DFT results

ZrSiO₄ in P6₃mc by rigid-ion Morse (force field) (remark: without LO-TO splitting) → highest zone-center phonon 1074 cm-1 [measured: ZrSiO4 (zircon, tetragonal, I41/amd): highest zone-centre phonon = 1008 cm⁻¹ (Raman spectroscopy)]
Ti₃IrGa₅ in P-62m by PET-OMat-S (machine-learned potential) (remark: without LO-TO splitting) → highest zone-center phonon 247 cm-1
YAlF₆ in Fm-3m, under biaxial strain of -3% in the (001) plane by BLYP (remark: without LO-TO splitting) → highest zone-center phonon 691 cm-1
NiAgIn₄ in P4/mmm, pressure: 1.5 GPa by DFT (r2SCAN) (remark: without LO-TO splitting) → highest zone-center phonon 195 cm-1
Y₂In in P6₃/mmc, ε_[1-100] = +1.2%, uniaxial by DFT (r2SCAN) (remark: without LO-TO splitting) → highest zone-center phonon 167 cm-1
β-W, under biaxial strain of -2.4% in the (110) plane by DFT (PBEsol) (remark: without LO-TO splitting) → highest zone-center phonon 280 cm-1
cubic InN, -4.5% (110) biaxial strain, out-of-plane dimension fixed by GFN1-xTB (tight binding) (remark: without LO-TO splitting) → highest zone-center phonon 472 cm-1 [measured: InN (F-43m): highest zone-centre phonon = 457 cm⁻¹ (film, Raman scattering)]
MoAgZn2 in P4/mmm by PET-OMat-S (machine-learned potential) (remark: without LO-TO splitting) → highest zone-center phonon 221 cm-1
Pt₃TeS₃Se₂ in Cm by rVV10 (remark: without LO-TO splitting) → highest zone-center phonon 281 cm-1
CuCdAlS₃ in Cm by DFT (r2SCAN) (remark: without LO-TO splitting) → highest zone-center phonon 471 cm-1
MgHf₂O₅ in Cmcm by PET-OMat-S+D3(BJ) (machine-learned potential) (remark: without LO-TO splitting) → highest zone-center phonon 740 cm-1
LiInSSe in I2₁2₁2₁, +3% strain along [100], no Poisson relaxation by DFT (PBEsol) (remark: without LO-TO splitting) → highest zone-center phonon 338 cm-1
CoIn₂SnBi in P3m1 by PET-OMat-S (machine-learned potential) (remark: without LO-TO splitting) → highest zone-center phonon 185 cm-1
Mg2Cd2Se2TeS in P1 by DFT (PBEsol) (remark: without LO-TO splitting) → highest zone-center phonon 321 cm-1
LiNbO3-type LiTaO₃, ε_[0001] = +3%, uniaxial by PET-OMat-S (machine-learned potential) (remark: without LO-TO splitting) → highest zone-center phonon 874 cm-1
ordered Mg₀.₆Zn₀.₄S₀.₆Se₀.₄ in R3m, ε_[1-100] = -0.75%, uniaxial by DFT (PBEsol) (remark: without LO-TO splitting) → highest zone-center phonon 382 cm-1